DFT-r2SCAN run on CaRh₂Cu₄ (No. 139) finished: imaginary dielectric function ε_2 (interband only) at 3 eV = 13, imaginary dielectric function ε_2 (interband only) at 5 eV = 5.8
r2SCAN+U run on Cs₄Pu₃O₁₀ (No. 2) finished: calculated smallest direct gap = 0.57 eV, calculated band-gap energy (incl. SOC) = 0.34 eV
DFT-r2SCAN run on Hf₅Ru₆Sb (No. 71) finished: imaginary dielectric function ε_2 (interband only) at 3 eV = 19, imaginary dielectric function ε_2 (interband only) at 5 eV = 15
DFT-r2SCAN run on SmCu2Ge2 (I4/mmm) finished: avg. Bader vol. (Sm) = 18.5 Å3, avg. Bader vol. (Cu) = 14.1 Å3, avg. Bader vol. (Ge) = 19.3 Å3
DFT-r2SCAN run on CrFeNi₂ (No. 119) finished: magnetization M = 0.10 μ_B/atom
DFT-r2SCAN run on ZrRhAl (No. 189) finished: bulk elastic modulus = 159 GPa
r2SCAN+U run on Mg₃Fe₃O₈ (No. 166) finished: mass per unit volume = 4.19 g/cc
r2SCAN+rVV10 run on Ca₃SnBr₈ (No. 166) finished: effective mass of holes in the a–b plane = 2.0 m_0
DFT-r2SCAN run on PuCoSn (P-62m) finished: calculated band-gap energy (incl. SOC) = 0.00 eV
DFT-r2SCAN run on LuCuSn (No. 194) finished: DOS(E_F) = 0.31 per eV per atom
DFT-r2SCAN run on La₂MgNi₄Sb₃ (No. 115) finished: shortest Ni–Sb bond length = 2.50 Å, shortest Mg–Ni bond length = 2.57 Å, shortest La–Ni bond length = 3.29 Å
DFT-r2SCAN run on ScNi₄Al (No. 216) finished: Re ε_r at 633 nm wavelength = -5.4, Im(ε) at 633 nm = 14
DFT-r2SCAN run on Sc6GaP2Se3 (C2/m) finished: 11 component of the elastic stiffness tensor in Voigt notation = 185 GPa, 12 component of the elastic stiffness tensor in Voigt notation = 34.7 GPa, 13 component of the elastic stiffness tensor in Voigt notation = 38.2 GPa, 22 component of the elastic stiffness tensor in Voigt notation = 153 GPa, 23 component of the elastic stiffness tensor in Voigt notation = 74.3 GPa, 33 component of the elastic stiffness tensor in Voigt notation = 153 GPa
DFT-HSE06 run on Cr₂S₃ (No. 11) finished: calculated smallest direct gap = 2.07 eV; vs experiment: Cr2S3 (R-3): band gap 0.98 eV (powder, UV-Vis absorption)
r2SCAN+rVV10 shifted to the HSE06 gap run on Tl₂B₂Se₇ (No. 15) finished: refractive index in the long-wavelength limit = 2.70, high-frequency dielectric constant = 7.29, refractive index at 589 nm = 3.06, long-wavelength Δn = 0.354, birefringence at 589 nm = 0.481, E_onset (direct absorption, α = 1/μm) = 2.20 eV
DFT-r2SCAN run on La₃Mg₂Co (No. 65) finished: atomic volume = 29.0 Å³/atom